First-principles data

| formula | space group | case | method | remark | result | measured |
|---|---|---|---|---|---|---|
| IrPtCo6Ni2 | Pm | - | r2SCAN+rVV10 | - | net magnetization 1.36 μB per atom | - |
| V5MnSi2 | P-4m2 | neutral vanadium-on-Mn antisite, 32-atom cell, μi = μi(pure element) | LDA | doubtful: it includes the strain energy of another functional's geometry | defect formation enthalpy ΔHf 0.40 eV | - |
| antiperovskite MgCo3C | Pm-3m | Cu substituting for Mg, 25% Cu | MGGAC | - | electronic DOS in a window of about ±0.4 eV centered on the Fermi energy 0.552 states/eV per atom; spin polarisation near the Fermi level -49.03 %; total magnetic moment per cell 18.7 μB; largest atomic spin magnetic moment 1.645 μB | - |
| Mg3Cd3S4Te2 | Cm | Li substituting for Mg (site 1 of 3), 1 in 9 | PET-MAD-S 1.6 (machine-learned potential) | - | substitution energy E_sub 0.67 eV | - |
| RbK5AsBi | P-6m2 | - | HSE06 | - | mean atomic volume 43.1 Å3/atom | - |
| IrPdGe | P4/nmm | (1 0 0) facet, d_slab = 5.8 Å | r2SCAN | - | work function Φ 4.94 eV | - |
| Ca3TaNb3N8 | R-3m | v_{Ca}⁰ defect, 30-atom cell, μi = μi(pure element) | PBEsol | - | defect formation enthalpy ΔHf 3.27 eV | - |
| ordered Si0.5Ge0.25Sn0.25 | Fmm2 | (1 1 0) facet, H-capped slab of thickness 13.0 Å | HISS | - | ionization potential 4.94 eV | - |
| K2ThF6 | P-62m | O substituting for F (10-fold site), 8.33% O | HSE06 | - | cell length a 6.683 angstrom; c 3.833 angstrom; mean distance between the dopant and its 10 nearest neighbours 2.658 angstrom; ΔV/V (per-atom volumes) 1.278 % | - |
| MnSbTe | P3m1 | - | r2SCAN+rVV10 | - | c12 15.89 GPa; c13 27.64 GPa; c33 39.06 GPa; c44 2.35 GPa; largest atomic spin magnetic moment 3.419 μB; isotropic Poisson ratio (VRH) 0.402 | - |
| Zn3In2Ge3N8 | Cmm2 | - | r2SCAN+SOC | - | electronic DOS in a window of about ±0.4 eV centered on the Fermi energy 0.071 states/eV per atom | - |
| CaYAuAg | F-43m | - | vdW-DF-C09 | - | electronic DOS in a window of about ±0.2 eV centered on the Fermi energy 0.692 states/eV per atom; average Fermi velocity 5.639 10⁵ m/s | - |
| Zr2S3 | C2/m | (010) surface, 21.4 Å film | PBEsol | - | work function Φ 4.22 eV | - |
| ZrNi2Ge3 | I4/mmm | - | PET-OMat-S (machine-learned potential) | - | bulk modulus B0 130 GPa | - |
| Nb2TiVO8 | Cmmm | - | MS0 | - | net magnetization 0.24 μB per atom | - |
| MnZnTi2O6 | R3 | Zn_{Ti}⁰ defect (site 2 of 2), 40-atom cell, μi = μi(pure element) | r2SCAN | - | defect formation enthalpy ΔHf 5.45 eV | - |
| gallium fluoride | - | slab model of the (10-10) surface, thickness ≈ 7 Å | LDA | - | computed band gap 3.87 eV | - |
| Sr7Ag3 | P63mc | In substituting for Ag, 1 in 12 | r2SCAN+SOC | doubtful: it includes the strain energy of another functional's geometry | substitution energy E_sub -0.44 eV | - |
| ZrV4Ru5 | P4/mmm | (1 1 0) facet, d_slab = 6.3 Å | HSE06 | - | work function Φ 4.64 eV | - |
| Hf5Nb4C6 | P1 | - | rev-vdW-DF2 | - | electronic DOS in a window of about ±0.4 eV centered on the Fermi energy 0.389 states/eV per atom | - |
| LaZnSi | I-4m2 | neutral La vacancy (next to 8 Si and 4 Zn), 30-atom cell | r2SCAN+SOC | - | electronic DOS in a window of about ±0.4 eV centered on the Fermi energy 0.496 states/eV per atom | - |
| SnO2 | P63/mmc | - | MACE-MPA-0 (machine-learned potential) | - | mean atomic volume 30.0 Å3/atom | SnO2 (P42/mnm): volume = 11.92 Å³/atom (diffraction) |
| Ta5Mo | P4/mmm | (1 1 0) facet, d_slab = 4.6 Å | r2SCAN+SOC | - | electronic DOS in a window of about ±0.2 eV centered on the Fermi energy 1.342 states/eV per atom | - |
| A15 Ta3Sn | - | - | vdW-DF3-opt2 | - | mean atomic volume 18.4 Å3/atom | volume = 18.36 Å³/atom (diffraction) |